First-principles data

compound  space group  case  method  result  experiment
Ti2Pt3Ga  P4/mmm  -  HSE06  mean atomic volume 15 Å3/atom  -
rhombohedral Bi  R-3m  -  LDA  mean atomic volume 34 Å3/atom  volume 35.39 Å³/atom (diffraction)
CaReF6  R-3  +2% biaxial strain in the (11-20) plane  HSEsol  calculated band gap E_g 3.8 eV  -
In2GaAlAs4  P3m1  -  GFN1-xTB (tight binding)  mean atomic volume 25 Å3/atom  -